First-principles data

We ran LDA on TiMn2Si4O12 (P-1) (compare: mixture) and found that its volume in the local-density approximation is 11.77 Å^3/atom, its LDA formation energy is -2.737 eV/atom and its largest magnetic moment on any atom from DFT-LDA is 3.66 μB. We ran LDA on Al7Ga8Ag15LaLiSe32 (P2) (compare: mixture) and found that its volume in the local-density approximation is 23.64 Å^3/atom and its LDA formation energy is -0.534 eV/atom. When Mo3Ge2Si4 (Fmmm) (compare: mixture) is calculated with LDA, the volume in the local-density approximation is 13.55 Å^3/atom and the LDA formation energy is -0.453 eV/atom. We ran LDA on ZnY2 (Pnma) (compare: mixture) and found that its volume in the local-density approximation is 23.75 Å^3/atom and its LDA formation energy is -0.263 eV/atom. We ran LDA on Ta4Ti2CaN10 (Cm) (compare: mixture) and found that its volume in the local-density approximation is 11.66 Å^3/atom and its LDA formation energy is -1.505 eV/atom. When Al4IrRa (Pmma) (compare: mixture) is calculated with LDA, the volume in the local-density approximation is 21.34 Å^3/atom and the LDA formation energy is -0.484 eV/atom. We ran LDA on W4TiC5 (P6_3/mmc) (compare: mixture) and found that its volume in the local-density approximation is 9.97 Å^3/atom and its LDA formation energy is -0.414 eV/atom. We ran LDA on Zr21Si6C6N22 (P-3m1) (compare: mixture) and found that its volume in the local-density approximation is 11.27 Å^3/atom and its LDA formation energy is -1.706 eV/atom. When Sm3Ru4Ge13 (Pm-3n) (compare: mixture) is calculated with LDA (remark: 4f levels left out), the volume in the local-density approximation is 17.69 Å^3/atom and the LDA formation energy is -0.487 eV/atom. Experimentally, it has a volume of 18.32 Å³/atom (diffraction). When In4Pd25Mo3 (Fm-3m) (compare: mixture) is calculated with LDA, the volume in the local-density approximation is 14.72 Å^3/atom, the LDA formation energy is -0.258 eV/atom and the largest magnetic moment on any atom from DFT-LDA is 0.00 μB. We ran LDA on ErNiSn (P63mc) (compare: structure) (remark: 4f levels left out) and found that its volume in the local-density approximation is 18.87 Å^3/atom and its LDA formation energy is -0.685 eV/atom. In the lab, ErNiSn (Pnma) shows a volume of 19.88 Å³/atom (diffraction). When FeHfSb (F-43m) (compare: mixture) is calculated with LDA, the volume in the local-density approximation is 17.85 Å^3/atom, the LDA formation energy is -0.428 eV/atom and the largest magnetic moment on any atom from DFT-LDA is 0.72 μB.